We ran BLYP on Hf2Nb2CN3 in P4mm and found that its average DOS within approximately ±0.2 eV of the Fermi level is 0.350 states/eV per atom.

When Zr2CrIr in Cmmm is calculated with DFT (r2SCAN), the total magnetic moment per atom is 0.25 μB per atom.

We ran MACE-MPA-0+D3(BJ) (machine-learned potential) on MgSnO3 in P21/m (-1.5% biaxial strain in the (001) plane) and found that its mean atomic volume is 13.5 Å³/atom.

We ran hybrid DFT (HSE06) on tetragonal NbRuTa<sub>2</sub> in P4/mmm, tetragonal (remark: without LO-TO splitting) and found that its maximum zone-center phonon frequency (no LO-TO splitting) is 258 cm^-1.

When monoclinic BaO<sub>6</sub>Sr<sub>2</sub>W in C2/m, monoclinic is calculated with DD-RSH-CAM, the computed bandgap is 5.63 eV.

When rhombohedral BiNaO<sub>6</sub>Ti<sub>2</sub> in R3, rhombohedral is calculated with DFT-LDA, the computed E<sub>g</sub>^dir is 2.690 eV. As measured, Bi0.5Na0.5TiO3 (rhombohedral perovskite, R3c) has a band gap of 3.07 eV (powder, UV-vis absorption).

We ran hybrid DFT (HSE06) on orthorhombic Na<sub>2</sub>PdS<sub>2</sub> in Cmc2<sub>1</sub>, orthorhombic and found that its computed E<sub>g</sub>^dir is 2.606 eV and its directionally averaged hole effective mass (harmonic mean) is 1.302 m_0.

When cubic CrNi<sub>5</sub> in F-43m, cubic is calculated with DFT (r2SCAN) (remark: not the ground state), the average DOS within approximately ±0.2 eV of the Fermi level is 1.280 states/eV per atom, the degree of spin polarisation around E<sub>F</sub> is -37.02 % and the maximum local spin moment is 3.351 μB.

We ran OFR2 on rhombohedral GaPZr<sub>2</sub> in R-3m, rhombohedral and found that its mean atomic volume is 19.0 Å³/atom.

We ran DFT-LDA on rhombohedral C<sub>4</sub>GeSi<sub>3</sub>Ta<sub>2</sub> in R3m, rhombohedral (at 6 GPa) and found that its average DOS within approximately ±0.2 eV of the Fermi level is 0.304 states/eV per atom.

We ran rVV10 on Sn2S3 in R-3m (remark: without LO-TO splitting) and found that its maximum zone-center phonon frequency (no LO-TO splitting) is 270 cm^-1.

We ran HLE17 on rhombohedral Mg<sub>2</sub>Se<sub>4</sub>TeZn<sub>3</sub> in R3m, rhombohedral and found that its directionally averaged hole effective mass (harmonic mean) is 0.562 m_0.

We ran hybrid DFT (HSE06) on tetragonal Al<sub>2</sub>VW<sub>3</sub> in P4/mmm, tetragonal and found that its average DOS within approximately ±0.2 eV of the Fermi level is 0.570 states/eV per atom.

When orthorhombic Ba<sub>3</sub>O<sub>7</sub>Sr<sub>4</sub> in Immm, orthorhombic (uniaxially strained by -3.6% along [001], zero transverse strain) is calculated with optB86b-vdW, the computed bandgap is 2.37 eV.

When orthorhombic AuGaNi<sub>2</sub> in Cmmm, orthorhombic is calculated with DFT-LDA, the average DOS within approximately ±0.2 eV of the Fermi level is 0.553 states/eV per atom and the mean Fermi speed is 4.108 10⁵ m/s.

We ran SevenNet-l3i5 (machine-learned potential) on trigonal Hf<sub>3</sub>MnP<sub>4</sub> in P3m1, trigonal and found that its E<sub>f</sub> is -1.15 eV per atom.

When Cd4SSeTe2 in #160 is calculated with Stillinger-Weber (force field) (remark: without LO-TO splitting), the maximum zone-center phonon frequency (no LO-TO splitting) is 343 cm^-1.

We ran HISS on 2H-niobium(IV) selenide ([1-100], [0001] shear strain component = +3%) and found that its average DOS within approximately ±0.2 eV of the Fermi level is 0.746 states/eV per atom.

When monoclinic BiGaS<sub>2</sub> in P2/c, monoclinic is calculated with MS-B86bl, the computed bandgap is 0.00 eV.

We ran DFT (PBEsol) on BaPt2As in I-42d (-3% uniaxial strain along [110]) (remark: doubtful) and found that its average DOS within approximately ±0.2 eV of the Fermi level is 0.322 states/eV per atom.

When CoAlSi in P21/m is calculated with MACE-MPA-0 (machine-learned potential) (remark: without LO-TO splitting), the maximum zone-center phonon frequency (no LO-TO splitting) is 408 cm^-1.

We ran HISS on monoclinic CN<sub>3</sub>V<sub>2</sub>W<sub>2</sub> in Pm, monoclinic (constrained to the Nb<sub>2</sub>V<sub>2</sub>CN<sub>3</sub> lattice) and found that its computed bandgap is 0.00 eV.

When KNaS in Pnma (on the lattice of KCuS) is calculated with PET-OMAD-S (machine-learned potential) (remark: without LO-TO splitting), the maximum zone-center phonon frequency (no LO-TO splitting) is 398 cm^-1.

We ran DFT (PBEsol) on tetragonal CuNaSe<sub>4</sub>SnZn in I-4, tetragonal and found that its elastic constant C<sub>33</sub> is 59.81 GPa, its elastic constant C<sub>44</sub> is 16.23 GPa, its Poisson's ratio from the Hill-averaged bulk and shear moduli is 0.375, its polycrystalline longitudinal elastic wave velocity v<sub>l</sub> is 3.693 km/s, its transverse elastic wave velocity in the polycrystal is 1.653 km/s and its Θ<sub>D</sub> (elastic) is 189.3 K.